Calculated properties

trigonal Ga<sub>3</sub>P<sub>2</sub>Sb in No. 156 by DFT-LDA => formation energy -0.3 eV per atom
NbPt2Te6 in C2/m by r²SCAN+rVV10 => density of states within about 0.2 eV of the Fermi level 0.509 states/eV per atom
rhombohedral LiInAsCl in No. 160 by MACE-MPA-0 (machine-learned potential) (remark: without LO-TO splitting) => highest zone-center phonon 315 cm⁻¹
monoclinic Sn<sub>4</sub>S<sub>7</sub>Se in No. 6 by PBE+D3(BJ) => mean distance from the Sn site to its 6 nearest neighbours 2.601 Å
monoclinic Mo<sub>3</sub>VS<sub>7</sub>Se in No. 8, +2.25% shear strain between [001] and [010] by PBE+D3(BJ) => calculated band gap 0.0 eV
L12 LaPb<sub>3</sub> by DFT (PBE) => volume 31 Å³ per atom; vs expt.: volume = 30.16 Å³/atom (diffraction)
monoclinic GeSi<sub>3</sub>O<sub>8</sub> in No. 12, +1% uniaxial strain along [001] by HSE06@PBE => calculated band gap 6.2 eV
hexagonal W<sub>4</sub>GaAlC<sub>2</sub> in No. 187, -0.5% uniaxial strain along [0001] by SCAN => density of states within about 0.2 eV of the Fermi level 0.498 states/eV per atom
Pb2SSe, sheet, +1% biaxial strain in its plane by r2SCAN meta-GGA => electron affinity 2.8 eV
C54 titanium disilicide, -1.5% biaxial strain in the (010) plane by SevenNet-l3i5 (machine-learned potential) => volume 14 Å³ per atom; vs expt.: unstrained TiSi2 (Fddd): volume = 14.14 Å³/atom (diffraction)
α-quartz silica, +2% biaxial strain in the (0001) plane by DFT-LDA => calculated band gap 5.3 eV; vs expt.: unstrained SiO2 (hexagonal, P3121): band gap = 8.9 eV (direct)
MgAlCH in P4/mmm by DFT (PBE) => density of states within about 0.2 eV of the Fermi level 0.106 states/eV per atom
Mo6GaSb in Pm-3 by DFT (PBE) => density of states within about 0.2 eV of the Fermi level 0.514 states/eV per atom
trigonal ScInN<sub>2</sub> in No. 156, -2% biaxial strain in the (0001) plane by HSEsol => calculated band gap 2.4 eV
orthorhombic Ho<sub>2</sub>GdNi<sub>2</sub>Ga<sub>9</sub> in No. 71 by PBE+U => formation energy -0.6 eV per atom
CuAu-I ordered InGaAs2 in P-4m2 by PET-OMat-S (machine-learned potential) => lowest optical phonon at the zone centre (negative if imaginary) 53.26 cm⁻¹
Mo2SSe3 in P-3m1 by PBE+D3(BJ) => volume 19 Å³ per atom
monoclinic hafnium oxide in No. 14 by HSE06@PBE => calculated band gap 5.9 eV; vs expt.: band gap = 5.7 eV (monoclinic)
monoclinic CsRbGa<sub>6</sub> in No. 8, +5.4% shear strain between [010] and [100] by SevenNet-l3i5 (machine-learned potential) => energy relative to the unstrained cell 1.940 meV/atom, shear stress 0.441 GPa
L12 MgAg<sub>3</sub> in No. 221 by TPSS => volume 17 Å³ per atom; vs expt.: volume = 17.34 Å³/atom (diffraction)
orthorhombic Ga<sub>4</sub>P<sub>2</sub>AsSb in No. 38 by DFT (PBE) => bulk modulus 62 GPa
Au3Li in Pm-3m by r2SCAN meta-GGA => bulk modulus 115 GPa
IrCuAl in P3m1, at 9 GPa by r2SCAN meta-GGA (remark: without LO-TO splitting) => highest zone-center phonon 403 cm⁻¹
trigonal Mg<sub>2</sub>SSe in No. 156 by DFT-LDA => volume 24 Å³ per atom